DFT results

cesium lutetium cadmium telluride CsLuCdTe₃ (#63)
functional: DFT-HSE06
cell volume per atom: 37.9 Å³ per atom
experiment: volume 36.40 Å³/atom (293 K, diffraction)

Y₆TeO₁₂ (#148)
functional: DFT-HSE06
cell volume per atom: 13.5 Å³ per atom

intermetallic La₆Pd₁₃Zn₄ (#229)
functional: DFT-r2SCAN
cell volume per atom: 19.9 Å³ per atom

TlSb (C2/m)
functional: DFT-r2SCAN
cell volume per atom: 33.0 Å³ per atom
experiment: TlSb (Pm-3m): volume 28.76 Å³/atom (diffraction)

yttrium aluminum germanide Y₂Al₂Ge₃ (#12)
functional: DFT-r2SCAN
cell volume per atom: 21.3 Å³ per atom

infinite-layer CuCaO₂
functional: DFT-r2SCAN
cell volume per atom: 11.6 Å³ per atom

Ge2Te3 (P-31m)
functional: DFT-r2SCAN
cell volume per atom: 30.8 Å³ per atom

intermetallic V₃Mo₅ (#123)
functional: DFT-r2SCAN
cell volume per atom: 14.6 Å³ per atom

copper mercury indium telluride CuHgInTe₃ (#9)
functional: HSE06+D3
cell volume per atom: 30.4 Å³ per atom

Sr3CaAu (Cm)
functional: DFT-r2SCAN
cell volume per atom: 42.7 Å³ per atom

AlSbO₃ (#14)
functional: DFT-HSE06
cell volume per atom: 12.7 Å³ per atom

intermetallic CaAuBi (#186)
functional: r2SCAN+rVV10
cell volume per atom: 25.7 Å³ per atom
experiment: CaAuBi (F-43m): volume 26.80 Å³/atom (diffraction)

intermetallic Pd₄Au₃ (#166)
functional: DFT-r2SCAN
cell volume per atom: 16.1 Å³ per atom

SnZn₂GeP₄ (#82)
functional: r2SCANh
cell volume per atom: 21.2 Å³ per atom

MnNa₂GeO₄ (#7)
functional: DFT-r2SCAN
cell volume per atom: 13.8 Å³ per atom

ZnAg₂SiSe₂S₂ (#5)
functional: DFT-HSE06
cell volume per atom: 22.6 Å³ per atom